## BaMgSe2 in R-3m
r²SCAN+rVV10 results
mass per unit volume: 4.83 g cm⁻³
energy relative to the most stable decomposition products: 116 meV per atom
E_coh per atom: 4.19 eV atom⁻¹

## Sr3TlSn3Bi in Pm
r2SCAN results
cell volume per atom: 33.5 Å3/atom

## CdBa2O2S in P63mc
r2SCAN results
net magnetic moment μ: 0.00 μB/atom

## TiLiCl3 in Fddd
r²SCAN+U+rVV10 results
site magnetic moment (max.): 1.55 μB
spontaneous magnetization: 0.00 T
magnetic energy difference ΔE = E_other − EFM (lowest-energy other order): -25 meV per magnetic atom

## In2Au3PtDy2 in R3m
PBE results
cell volume per atom: 21.1 Å3/atom

## half-Heusler RuZrSb
r2SCAN results
net magnetic moment μ: 0.00 μB/atom

## FeVC in P4/nmm
r2SCAN results
remark: the magnetic order is undecided
net magnetic moment μ: 0.95 μB/atom

## TlPt2Ba5 in I4/mcm
r2SCAN results
net magnetic moment μ: 0.00 μB/atom

## MnMgY2O6 in P21/c
r²SCAN+U results
remark: the magnetic order is undecided
site magnetic moment (max.): 2.60 μB
spontaneous magnetization: 0.32 T
magnetic energy difference ΔE = E_other − EFM (lowest-energy other order): 0.0 meV per magnetic atom

## Cs2TlCuF6 in Fm-3m
HSE06+D3 results
net magnetic moment μ: 0.00 μB/atom

## PbZn2Pd3Mg2 in P63/mmc
r2SCAN results
formation energy per atom: -0.40 eV atom⁻¹

## GaBa3GeH5 in R3m
r2SCAN results
formation energy per atom: -0.60 eV atom⁻¹

## SnLa2Br2 in R-3m
r²SCAN+rVV10 results
net magnetic moment μ: 0.00 μB/atom

## Al2Fe3Ag5S10 in Pm
r²SCAN+rVV10 results
cell volume per atom: 20.7 Å3/atom

## FeSc5Ge2 in Cmcm
PBEsol results
cell volume per atom: 18.8 Å3/atom

## Au2DySi in Pnma
r2SCAN results
cell volume per atom: 19.0 Å3/atom

## MgZrN2 in P3m1
r2SCAN results
cell volume per atom: 12.7 Å3/atom

## NO3Br in P212121
r²SCAN+rVV10 results
computed smallest direct band-gap energy Eg,dir: 2.49 eV

## PbIF in P4/nmm
optB86b-vdW results
cell volume per atom: 26.5 Å3/atom
experiment: volume 26.33 Å³/atom (293 K, diffraction)

## HgPb2F6 in P-62c, compare: mixture
PBE against the same mixture results
formation energy from competing phases (GGA-PBE): 30 meV per atom

## FeNaO2 in P3121
r²SCAN+U results
net magnetic moment μ: 0.00 μB/atom
experiment: FeNaO2 (R-3m): saturation moment per atom 1.25 μB (in a saturating field, pulsed-field magnetization to 25 T)

## AlSeI in Pmn21
HSE06 results
computed E_gap: 2.68 eV

## Ta3SI7 in P63mc
DD-r²SCANH with spin-orbit coupling results
computed E_gap: 1.45 eV

## Co2CuO4 in P2/m
r2SCAN results
formation energy per atom: -1.07 eV atom⁻¹

## Re5V3B4 in Pm
r2SCAN results
formation energy per atom: -0.51 eV atom⁻¹

## Rb3TaSe4 in I-43m
PBE results
net magnetic moment μ: 0.00 μB/atom

## LuCrB2O6 in R-3, double counting: following, kelvin: 600
PBEsol+DMFT at 600 K, paramagnetic results
paramagnetic bandgap Eg calculated with DMFT: 2.9 eV
DMFT long-time local moment along one axis in the paramagnetic state, maximum over sites: 3.0 μB
maximum root-mean-square z component of the instantaneous local moment in DMFT: 3.09 μB

## Al7CrO14H4 in P1
r²SCAN+U results
site magnetic moment (max.): 2.39 μB

## SnIn2Ni in Cmcm
r2SCAN results
cell volume per atom: 21.4 Å3/atom

## AlMg2Li4Si in P-4m2
HSE06 results
cell volume per atom: 17.1 Å3/atom

## FeSrH8 in P42/nmc
PBE results
computed E_gap: 2.18 eV

## WHgBa2O6 in I4/m
r2SCAN results
net magnetic moment μ: 0.00 μB/atom